1. rock-salt NaBr: DFT-PBE calculated smallest direct gap 4.064 eV [experiment: band gap 7.5 eV (NaCl structure, approximate value)]
2. zinc-blende CdS: optB88-vdW calculated smallest direct gap 1.071 eV [experiment: band gap 2.5 eV (cubic, direct)]
3. trigonal Mg₃H₄O₅ in P3̄m1, uniaxial [11̄00] strain of +1%: rev-vdW-DF2 calculated smallest direct gap 3.862 eV
4. rhombohedral ordered InP₀.₆As₀.₄ in R3m: HSEsol calculated smallest direct gap 0.554 eV [experiment: InP0.6As0.4 (alloy, F-43m): band gap 0.93 eV (film, 4 K, photoluminescence)]
5. wurtzite ZnS in P63mc: DFT-PBEsol calculated smallest direct gap 2.155 eV [experiment: band gap 3.91 eV (2H, 2 K, gap at Gamma)]
6. trigonal LaYO₃ in P3m1: GW (G0W0@PBE) calculated smallest direct gap 6.110 eV
7. tetragonal SrSnTi₂O₆ in P4/mmm: PW91 calculated smallest direct gap 1.649 eV
8. As₂Se₃, sheet: DFT-PBEsol calculated smallest direct gap 1.658 eV
9. orthorhombic SbNbF₈ in Cmmm: PBE0@PBE calculated smallest direct gap 4.581 eV
10. monoclinic ordered Ge₀.₂₅Si₀.₇₅ in Pm: GW (G0W0@PBE) calculated smallest direct gap 1.084 eV
11. zinc-blende CuBr, zinc-blende starting geometry: GW (G0W0@PBEsol) calculated smallest direct gap 1.273 eV [experiment: band gap 2.94 eV (cubic, 300 K, direct)]
12. trigonal ordered W₀.₅Mo₀.₅Se₀.₅Te₁.₅ in P3m1, (0001) plane strained biaxially by -3%, remaining dimensions unchanged: revPBE calculated smallest direct gap 0.952 eV
13. B1 SrSe: DFT-PBE calculated smallest direct gap 2.805 eV [experiment: smallest direct gap 4.47 eV (single crystal, optical spectra)]
14. rhombohedral ordered Cd₀.₅Zn₀.₅Se in R3m: HSE06@PBE calculated smallest direct gap 1.593 eV [experiment: Cd0.5Zn0.5Se (alloy, F-43m): band gap 2.1 eV (experimental value quoted from Adachi's 2009 compilation)]
15. MoSeTe in P-3m1: HSE06@PBE calculated smallest direct gap 1.678 eV
16. trigonal MgB₂Br₈ in P3̄m1, at 4 GPa: HSE06@PBE calculated smallest direct gap 2.797 eV